Calculated properties

cubic Laves phase YIr$_2$; r2SCAN meta-GGA; volume per atom: 17.9 Å^3/atom [experimental value: volume = 17.75 Å³/atom (diffraction)]
LaMn$_4$Si$_2$ [Cmmm, orthorhombic]; r2SCAN meta-GGA; rigidity modulus: 66 GPa; elastic modulus: 155 GPa
FePd$_2$Pt$_2$ [I4/mmm, tetragonal]; r2SCAN meta-GGA; B$_0$: 210 GPa
SrEu2Zn [Cmcm], (010) surface; RPBE (remark: relaxed again to a volume 10% larger than its try's); E$_{ads}$(N) from RPBE: -1.50 eV
NaSr$_2$O [Cmme, orthorhombic]; r2SCAN meta-GGA; ΔH$_f$: -1.44 eV per atom
Zr$_2$Ni$_6$Cu [C2/m, monoclinic]; r2SCAN meta-GGA; calculated band-gap energy: 0.00 eV
Hf$_2$Ta$_2$Al$_3$ [P6/mmm, hexagonal], (10$\bar{1}$2) facet; r2SCAN meta-GGA; work function: 4.09 eV
La$_3$ZrO [Pm$\bar{3}$m, cubic]; r2SCAN+rVV10; rigidity modulus: 30 GPa; elastic modulus: 79 GPa
Sc$_3$RuC$_4$ [Immm, orthorhombic]; r2SCAN+rVV10; crystal density: 5.16 g/cm3; ΔE vs. competing phases: -99 meV atom⁻¹; E$_{coh}$ per atom: 6.88 eV per atom; density of states at the Fermi level: 0.31 per eV per atom
Sc$_{16}$O$_{15}$ [R$\bar{3}$m, rhombohedral], (10$\bar{1}$7) facet; r2SCAN+rVV10; surface energy per unit area: 1.43 J m⁻²
ordered BeGe$_{0.5}$Si$_{0.5}$N$_2$ [I$\bar{4}$, tetragonal], indium at the germanium position; the study of a defect (r2SCAN, against HSE06's band edges, with one trapped carrier's self-interaction removed); ΔH$_f$ of the defect at E$_F$ = E$_{VBM}$ + E$_g$/2 in its most favorable growth limit: 2.60 eV
MoCrB$_2$ [Amm2, orthorhombic]; r2SCAN meta-GGA; elongation of the equilibrium crystal shape: 1.03; flatness of the Wulff construction: 1.02; weighted surface energy of the Wulff shape: 2.92 J m⁻²; nanoparticle formation energy (size 5 nm): -0.217 eV per atom; equilibrium morphology sphericity: 0.93
BaMg$_2$O$_3$ [Cmc2$_1$, orthorhombic]; derived from HSE06, and from the study of self-trapping (r2SCAN, with the carrier's self-interaction removed), with any spin-orbit correction; calculated band gap (including any spin-orbit correction) minus the self-trapped hole level depth: 3.57 eV
Ta2AlC MAX phase [P63/mmc], (10-10) surface, slab: large; RPBE; E$_{ads}$(H) from RPBE: -0.306 eV
Hf$_3$MnN [Cmcm, orthorhombic], (130) facet; r2SCAN meta-GGA; surface energy per unit area: 1.87 J m⁻²
NiAuIn$_2$ [P$\bar{3}$m1, trigonal]; r2SCAN+rVV10; B$_0$: 104 GPa